Simulation summary

Al6CoGe2 (P-62m) was studied in PBEsol, where its volume equals 15.7 Å3/atom.
Within LDA, AsClSe (P21/m) is found to have a volume of 23.1 Å3/atom.
Within vdW-DF3-opt2, zincblende TeZn is found to have a volume of 28.6 Å3/atom. In the lab, it shows a volume of 28.22 Å³/atom (diffraction).
Co6GeSi2Zn3 (Cmmm) (biaxially strained by -2% in the (001) plane) was studied in HSE12, where its volume equals 10.7 Å3/atom.
Within GAM, CHfZr (P3m1) is found to have a volume of 16.7 Å3/atom.
Cl6OsTl (R-3m) was studied in PBEsol, where its volume equals 25.9 Å3/atom.
GePbSc2 (Pm) was studied in LDA, where its volume equals 21.0 Å3/atom.
AsBaFMg (P4/nmm) was studied in PET-MAD-S 1.6+D3(BJ) (machine-learned potential), where its volume equals 22.7 Å3/atom.
AlSb (F-43m) (at 3 GPa) was studied in r²SCAN, where its volume equals 28.2 Å3/atom. Experimentally, AlSb (F-43m) at ambient pressure has a volume of 28.86 Å³/atom (diffraction).
Ag2Se2Sr (P-3m1) was studied in LDA, where its volume equals 23.2 Å3/atom.
AuCl3Na4 (Pm-3m) was studied in r²SCAN, where its volume equals 23.3 Å3/atom.
Within PBEsol, Hf2Pt2TlSb (I-42d) is found to have a volume of 21.2 Å3/atom.
Within MS-B86bl, Ba2F6Pb (Immm) (biaxially strained by +1.6% in the (010) plane) is found to have a volume of 20.1 Å3/atom.
Within r²SCAN, Ir2Nb3Ti3 (Pmm2) is found to have a volume of 16.3 Å3/atom.
InMg2Zr (P4/mmm) was studied in TM, where its volume equals 21.7 Å3/atom.
Within LDA, NaRbS (P4/nmm) (+0.5% [001] uniaxial strain) is found to have a volume of 25.9 Å3/atom. Experiment gives unstrained NaRbS (P4/nmm) a volume of 27.78 Å³/atom (diffraction).